Calculations on La2SbO2 (I4/mmm) with PBEsol yield a V/N of 22 Å3/atom.
With r2SCAN, we obtain for Na4GaCl5 (C2/m) a static dielectric constant ε0 of 11.
Calculations on Sn2TaSe4Te2 (C2/m) (+1% biaxial strain in the (001) plane) with rVV10 yield a calculated energy band gap of 0.0 eV.
Calculations on Br5 Cs1 In4 (I4/m, #87) (on the lattice of CsIn4I5) with PBEsol (remark: without LO-TO splitting) yield a top zone-centre optical mode of 101 cm^-1.
Calculations on BaLaCu2Sb2 (P-3m1) with PBEsol yield a bulk modulus K of 64 GPa.
With r2SCAN+D3(BJ), we obtain for Ba1 O6 Sr5 (P-62m, #189) a ΔEf of -2.9 eV per atom.
Calculations on Ga1 Zr5 (Cmmm, #65) with PBEsol (remark: doubtful: the average over energy may be far from the value at the Fermi level itself, and can even change the other way) yield a N(E) within ~0.2 eV of EF of 1.074 states/eV per atom.
With revTPSS, we obtain for Ru2GaGe (Fm-3m) a ΔEf of -0.4 eV per atom.
With SevenNet-l3i5 (machine-learned potential), we obtain for Br1 I2 K3 (P-3m1, #164) a V/N of 44 Å3/atom.
Calculations on CrAu4 (C2/m) (+1.5% biaxial strain in the (001) plane) with PBEsol yield a longest Cr bond length in the first coordination shell of 2.896 angstrom and an ε⊥ (normal to the (001) plane) of -1.840 %.
With LDA, we obtain for Al3 Ni1 Ru2 (P-3m1, #164) (+4.5% biaxial strain in the (0001) plane) a V/N of 13 Å3/atom.
Calculations on S5 Se1 Sn3 (P31m, #157) (-0.75% biaxial strain in the (0001) plane) with rVV10 yield an elastic strain energy of 1.081 meV/atom and an average in-plane stress (tensile positive) of -0.970 GPa.
Calculations on Au1 Ga1 Se2 (P42/m, #84) with DD-PBE0 yield a calculated Eg^dir of 3.898 eV.
Calculations on TiRuGe (P63/mmc) with r2SCAN+D3(BJ)+SOC yield a V/N of 14 Å3/atom.
Calculations on Fe1 Ga1 Mn1 Ni1 (Imm2, #44) with r2SCAN yield a mass density of 8.498 g/cm^3, a mean nearest-neighbour (NN) spacing of 2.476 angstrom and an average distance from Fe to its 8 nearest neighbors of 2.476 angstrom.
Calculations on Cd2 Mg3 Se6 Zn1 (P-4m2, #115) with PBEsol yield a Debye characteristic temperature from elastic data of 217.2 K.
Calculations on Au2 Ti1 (I4/mmm, #139) (+1.2% biaxial strain in the (100) plane) with LDA yield a net magnetization of 0.1 μB/atom.
With r2SCAN+SOC, we obtain for L12-ordered Fe3Pt (+1.5% biaxial strain in the (111) plane) a net magnetization of 2.3 μB/atom. Experiment gives unstrained Fe0.75Pt0.25 (Pm-3m) a saturation moment per atom of 2.15 μB.
Calculations on CdSn2I4Br2 (C2/m) with r2SCAN+rVV10 (remark: doubtful: the cell and its end members may not have kept one structure) yield an E_mix (ref. CdSn2I6 and CdSn2Br6, both C2/m) of 10.73 meV/atom.
Calculations on ordered Cs0.5K0.5HI2 (I422, #97) (at 1 GPa) with PBEsol (remark: without LO-TO splitting) yield a top zone-centre optical mode of 943 cm^-1.
With LDA, we obtain for La2SrSnO6 (R-3) a directional harmonic mean hole mass ⟨1/mh*⟩⁻¹ of 1.154 m₀, a polycrystalline shear modulus in the Voigt-Reuss-Hill approximation of 48.92 GPa, a VRH-averaged elastic modulus E of 126.8 GPa, a c11 of 221.4 GPa and a c12 of 102.9 GPa.
With r2SCAN+D3(BJ), we obtain for wurtzite gallium(III) phosphide a V/N of 20 Å3/atom. Measurements on GaP (F-43m) find a volume of 20.24 Å³/atom (diffraction).
With HSE12, we obtain for cubic perovskite calcium ferrate(IV) a calculated energy band gap of 0.0 eV.
With PBEsol, we obtain for ordered Mg0.5Hg0.5Se0.75Te0.25 (R3m, #160) (-2% biaxial strain in the (11-20) plane) (remark: without LO-TO splitting) a top zone-centre optical mode of 309 cm^-1.